{"formula": "Fe4Ir8In3Ga", "sg": "Pm-3m", "xc": "r2SCAN-L", "remark": "doubtful: it includes the strain energy of another functional's geometry", "enthalpy of formation [eV atom⁻¹]": -0.1}
{"formula": "WNiGa", "sg": "Cmmm", "xc": "r²SCAN", "enthalpy of formation [eV atom⁻¹]": 0.0}
{"formula": "Cu₂AlGaO₄", "sg": "P6̄m2", "xc": "HSE", "calculated band gap E_g [eV]": 2.8, "lab value": "CuAl0.5Ga0.5O2 (alloy, R-3m): band gap 2.84 eV (optical absorption)"}
{"formula": "Hf8Ni", "sg": "I4/mmm", "case": "on the lattice of Ta8Ni", "xc": "GGA-PBEsol", "DOS near E_F (about ±0.2 eV) [states/eV per atom]": 1.209}
{"formula": "Ba2Si3O8", "sg": "P21", "case": "+1.5% biaxial strain in the (001) plane, other dimensions held", "xc": "GGA-PBEsol", "m_e* [m₀]": 0.45}
{"formula": "K₂RuF₆", "sg": "P3̄m1", "xc": "GGA-PBEsol", "volume per atom [Å³ per atom]": 15}
{"formula": "Li₅IrO₄", "sg": "C2/m", "xc": "r²SCAN", "magnetic moment [μB per atom]": 0.2}
{"formula": "karelianite (vanadium sesquioxide)", "case": "-1% biaxial strain in the (11-20) plane", "xc": "MACE-MPA-0 (machine-learned potential)", "volume per atom [Å³ per atom]": 11, "lab value": "unstrained V2O3 (R-3c): volume 9.91 Å³/atom (diffraction)"}
{"formula": "MnCr₂PbSe₆", "sg": "R3", "xc": "rSCAN", "DOS near E_F (about ±0.2 eV) [states/eV per atom]": 0.301, "spin polarisation near the Fermi level [%]": 77.81, "highest spin magnetic moment among all atomic sites [Bohr magnetons]": 3.799}
{"formula": "C₆H₁₁NO₂", "sg": "Pna2₁", "xc": "r²SCAN", "orientationally averaged effective hole mass (harmonic average) [m₀]": 2.083}
{"formula": "WRh2Al", "sg": "P4/mmm", "xc": "HSE", "K_0 [GPa]": 273}
{"formula": "Sc2HfO", "sg": "P63/mmc", "xc": "HSE", "calculated band gap E_g [eV]": 0.0}
{"formula": "Ag₂InGaO₄", "sg": "P312", "xc": "HSE", "median energy of optical transitions [eV]": 6.725}
{"formula": "MgCdZnSe3", "sg": "P63mc", "case": "at 6 GPa", "xc": "HSE", "onset energy of strong light absorption (abs. coeff. 10/μm) [eV]": 4.035, "reflectance R at λ = 589 nm [%]": 16.90, "refractive index at 589 nm": 2.396, "extinction coefficient at 589 nm": 0.001, "refractive index at 193 nm": 2.694, "extinction coefficient at 193 nm": 1.581}
{"formula": "C₂H₆Hg", "sg": "P2₁/c", "xc": "HSE06+D3(BJ)", "calculated band gap E_g [eV]": 5.1}
{"formula": "Co₃AgAl₄", "sg": "P4/mmm", "case": "at 1.5 GPa", "xc": "HSE12s", "volume per atom [Å³ per atom]": 12}